compound	space group	case	functional	remark	maximum zone-center phonon frequency (no LO-TO splitting) [1/cm]	experiment
LiTiNO	Pmmn, No. 59	-	SevenNet-l3i5+D3(BJ) (machine-learned potential)	without LO-TO splitting	651	-
In3Ga2AsSb4	R3m, No. 160	-1.5% uniaxial strain along [0001]	r2SCAN	without LO-TO splitting	245	-
BeZn2Te3	P3m1, No. 156	-	LDA+U	without LO-TO splitting	476	-
Pb2SnSTe2	P3m1, No. 156	-0.8% biaxial strain in the (0001) plane	LDA	without LO-TO splitting	182	-
Mg2HfZr3In6	I4mm, No. 107	at 4.5 GPa	PBEsol	without LO-TO splitting	251	-
Ca3Al4Sn2	P-62m, No. 189	-	MACE-MPA-0 (machine-learned potential)	without LO-TO splitting	225	-
Sc3Al2AgSe8	R3m, No. 160	-	HSE06	without LO-TO splitting	339	-
B2 NiMn	Pm-3m	+1.6% uniaxial strain along [110]	MEAM (force field)	without LO-TO splitting	321	-
NbV3Pd8	C2/m	-	r2SCAN	without LO-TO splitting	228	-
Rb3K3OSe2	Fmm2	-	HSE06	without LO-TO splitting	345	-
AgAlP2Se5S	P1, No. 1	-	rVV10	without LO-TO splitting	481	-
CZTSe	I-42m, No. 121	-	MACE-MPA-0 (machine-learned potential)	without LO-TO splitting	211	Cu2ZnSnSe4 (I-4): highest zone-centre phonon 236 cm⁻¹ (powder, Raman)
Mg3HgSe4	P-43m, No. 215	+1.6% biaxial strain in the (111) plane	r2SCAN	without LO-TO splitting	293	-
In3Al2P4Sb	R3m, No. 160	-	r2SCAN	without LO-TO splitting	439	-
CaScCu2Si2	P-3m1, No. 164	on the lattice of CaScCu2Ge2	r2SCAN	without LO-TO splitting	310	-
CdSc3N	Pm-3m, No. 221	on the lattice of MgSc3N	PET-OMat-S (machine-learned potential)	without LO-TO splitting	391	-
NaGaO2	I-42d	-3% biaxial strain in the (100) plane	r2SCAN	without LO-TO splitting	749	-
ZrCo2P2	P-3m1, No. 164	-	r2SCAN	without LO-TO splitting	406	-
Li2Zn2AsP	Cm	+1.2% uniaxial strain along [100]	r2SCAN	without LO-TO splitting	344	-
Rh2As	Fm-3m, No. 225	-	MACE-MPA-0 (machine-learned potential)	without LO-TO splitting	247	-
Sc2AlN3	I4/mmm, No. 139	+0.75% uniaxial strain along [001]	HSE06	without LO-TO splitting	737	-
Cu2HfP2	P-3m1, No. 164	-	r2SCAN	without LO-TO splitting	360	-
Cd2GeSiAs4	I-4	at 6 GPa	PBEsol	without LO-TO splitting	412	-
PbCdSe2	R-3m, No. 166	-	PBEsol	without LO-TO splitting	152	-
Cd5STe4	R3m, No. 160	-1.6% uniaxial strain along [1-100]	CHGNet 0.3.0 (machine-learned potential)	without LO-TO splitting	192	-
Si3GeO8	R-3, No. 148	-	PBEsol	without LO-TO splitting	809	-
Rb2NaP	P6_3/mmc, No. 194	-1.5% biaxial strain in the (0001) plane	LDA	without LO-TO splitting	196	-
Cd5Se3Te2	Imm2, No. 44	+0.8% biaxial strain in the (010) plane	bond-order (force field)	without LO-TO splitting	220	-
NaInHfF6	P312	-	PET-MAD-S 1.6 (machine-learned potential)	without LO-TO splitting	566	-
Sr5MgO6	C2/m, No. 12	+2% biaxial strain in the (100) plane	PBEsol	without LO-TO splitting	440	-
HfGeO4	P21212	-	PET-OMat-S (machine-learned potential)	without LO-TO splitting	750	-
Cs2SiClBr5	I4mm, No. 107	-	PBEsol	without LO-TO splitting	388	-